Computed values

Compound  Space group  System  Method  Remark  Result  expt.
K2Mn(SO4)2·2H2O  P-1, no. 2  -  HSE06  -  volume 12.2 Å³/atom  volume = 11.94 Å³/atom (diffraction)
Cr2K3P3S12  P21/c, no. 14  -  PBE  it relaxed far from the starting structure  formation energy -0.73 eV/atom  -
scheelite-type WBaO4  -  -  PBE+U  -  static dielectric constant 9.9  static permittivity = 8.1 (scheelite, ceramic, microwave frequency)
B2 AgMg  -  -  rev-vdW-DF2  -  volume 18.1 Å³/atom  volume = 18.00 Å³/atom (diffraction)
FeSi-type OsSi  -  structure from r2SCAN relaxation  evGW0  -  calculated least direct gap 0.89 eV  band gap = 0.34 eV (cubic FeSi type, 300 K)
Ba2V4Te3O18  C2/c  -  vdW-DF3-opt2  -  volume 14.9 Å³/atom  volume = 15.09 Å³/atom (293 K, diffraction)
CoP3  Im-3  -  PBE  -  bulk modulus 150 GPa  bulk modulus = 152 GPa (skutterudite)
CdTl4I6  P4/mnc, no. 128  -  PBE  -  calculated least direct gap 2.20 eV  band gap = 2.8 eV (direct)
EuK2GeSe5  P21/c, no. 14  -  HSE06+D3  -  calculated least direct gap 1.88 eV  band gap = 1.84 eV (monoclinic)
ThCr2Si2-type Pd2LaAs2  -  -  HSE06  -  Debye temperature 289 K  Debye temperature = 261 K (ThCr2Si2 type, collapsed tetragonal, calorimetric)
triclinic TlSbS2  -  -  PBE  -  lattice constant a 6.345 Å; lattice constant b 6.995 Å; lattice constant c 11.969 Å; cell angle α 104.76 degrees; cell angle β 96.66 degrees; cell angle γ 109.46 degrees  a = 6.123, b = 6.293, c = 11.838 Å (on the paper's own axes)
RbSb  P212121  on the r2SCAN+rVV10 structure  r2SCAN0  -  calculated band gap 1.90 eV  band gap = 0.88 eV
smithsonite (ZnCO3)  R-3c  -  r2SCAN+D4  -  bulk modulus 139 GPa  bulk modulus = 124 GPa (compression equation of state)
Ag5CsTe3  P42/mnm, no. 136  -  r2SCANh  -  lattice constant a 14.813 Å; lattice constant c 4.610 Å  a = 14.67, c = 4.6 Å
Tl6SeI4  P4/mnc, no. 128  -  HSE06+D3  -  formation energy -0.60 eV/atom  formation enthalpy = -609.7 kJ/mol (298 K, EMF)
CsCl-type CoTi  -  -  LAK  -  formation energy -0.34 eV/atom  formation enthalpy = -82.6 kJ/mol, or -0.428 eV/atom (298 K, direct synthesis calorimetry)
MgCaSi  Pnma, no. 62  -  optB88-vdW  -  volume 22.6 Å³/atom  volume = 22.68 Å³/atom (100 K, diffraction)
C15 Co2Ta  Fd-3m, no. 227  -  r2SCAN+rVV10  -  volume 12.7 Å³/atom  volume = 12.59 Å³/atom (diffraction)
cubic Laves phase Rh2La  -  -  B3LYP  -  lattice constant a 7.760 Å  a = 7.628 Å (diffraction)
TiBi12O20  I23, no. 197  -  r2SCAN0  -  bulk modulus 65 GPa  -
B1 KF  -  -  revTPSS  -  formation energy -2.67 eV/atom  formation enthalpy = -568.6 kJ/mol, or -2.947 eV/atom (298 K)
perovskite ScPrO3  -  -  PBE+D3  -  volume 13.1 Å³/atom  volume = 13.01 Å³/atom (298 K, diffraction)
chalcopyrite GaCuSe2  -  -  rVV10  -  isotropic shear modulus 26.6 GPa; isotropic Young's modulus 69.5 GPa; isotropic Poisson's ratio 0.305; elastic constant C11 81.5 GPa; elastic constant C12 48.6 GPa; elastic constant C13 48.4 GPa  -
In2Zn3S6  P3m1, no. 156  -  r2SCANh  -  calculated band gap 0.77 eV  optical gap = 2.74 eV (extrapolated as for an indirect gap, at room temperature, by diffuse reflectance, on a powder)
CrPbO4  P21/c, no. 14  -  B3LYP  -  bulk modulus 25 GPa  bulk modulus = 57 GPa (powder, 295 K, X-ray diffraction in a diamond cell)
pyrite-type RuO2  -  -  PBEsol  -  lattice constant a 4.817 Å  a = 4.859 Å (time-of-flight neutron powder diffraction)
NaMnF3  Pnma  -  BLYP  -  isotropic shear modulus 24.7 GPa; isotropic Young's modulus 65.0 GPa; isotropic Poisson's ratio 0.314; elastic constant C11 103 GPa; elastic constant C12 39.5 GPa; elastic constant C13 45.4 GPa  -
Sm4GaSbS9  Aea2  -  r2SCAN, corrected for spin-orbit coupling  4f levels left out  calculated least direct gap 2.55 eV  optical gap = 2.23 eV (orthorhombic)
rock-salt CrN  Fm-3m, no. 225  -  rVV10  -  isotropic shear modulus 148 GPa; isotropic Young's modulus 369 GPa; isotropic Poisson's ratio 0.247  Young's modulus = 400 GPa (B1-NaCl); CrN (Fm-3m): Poisson's ratio = 0.22 (film)
C15 Zn2Hf  Fd-3m, no. 227  -  BEEF-vdW  -  longitudinal speed of sound 4.25 km/s; transverse speed of sound 2.38 km/s; Debye temperature 309 K  Debye temperature = 289 K (calorimetric, low-temperature thermal measurement)
InF3  R-3c  -  HSE06  -  volume 16.4 Å³/atom  volume = 15.19 Å³/atom (diffraction)
CsB3O5  P212121  -  rVV10  -  volume 13.5 Å³/atom  volume = 13.35 Å³/atom (diffraction)